Computed values

compound & space group & case & method & remark & result & measured \\
\hline
Ba4AgAuO4F2 & C2/m & - & r2SCAN meta-GGA & - & E_f -2.50 eV per atom & - \\
BaPtInGe2 (barium platinum indium germanide) & I4mm & - & MS2 & - & density of electronic states g(E) within roughly 0.4 eV on either side of the Fermi level 0.348 states/eV per atom & - \\
Ti2TaWMo2Co2 & Pmm2 & 2/2 SL & r2SCAN meta-GGA & doubtful & E_f -0.04 eV per atom & - \\
Co2NiCuAl2In2 & Pm & 2 + 2 superlattice & GGA-PBEsol & - & net spin moment 0.00 μ_B/atom & - \\
intermetallic MgZrNi4 & F-43m & - & PET-OMat-S (machine-learned potential) & - & Poisson's ratio (Voigt–Reuss–Hill average) 0.283; polycrystalline P-wave velocity 5.894 km s⁻¹; isotropic aggregate V_S 3.240 km s⁻¹; Debye temperature Θ_D from the average sound velocity 453.1 K & - \\
intermetallic AuCu2 & Cmcm & - & r2SCAN meta-GGA & - & atomic volume 13.6 Å3/atom & - \\
MoB & I41/amd & - & GGA-PBEsol & - & E_f -0.57 eV per atom & formation enthalpy -103.9 kJ/mol (powder, 298 K) \\
Ta3Nb3Te2 (tantalum niobium telluride) & R32 & 1/1 SL & N12 & - & density of electronic states g(E) within roughly 0.4 eV on either side of the Fermi level 0.518 states/eV per atom & - \\
intermetallic Ni2GaSnAl & P2/m & 1/1 SL & HSE06 hybrid DFT & - & density of electronic states g(E) within roughly 0.4 eV on either side of the Fermi level 0.182 states/eV per atom & - \\
intermetallic TaNbZn4Tl2 & P4/mmm & 1/1 SL & vdW-DF-cx & - & density of electronic states g(E) within roughly 0.4 eV on either side of the Fermi level 0.312 states/eV per atom & - \\
CoNiSi2 & Pmm2 & 3 + 3 superlattice & PBEsol+DMFT & - & largest persistent d-electron local moment in the paramagnet 0.269 μB; maximum instantaneous local moment of a d shell 1.344 μB; QP mass enhancement 1.526 & - \\
Ni3GaTe2 (nickel gallium telluride) & - & 2D sheet, double layer, interlayer rotation 180°, Te at the Ni top site & HSE06+D3(BJ) & - & work function φ 4.51 eV & - \\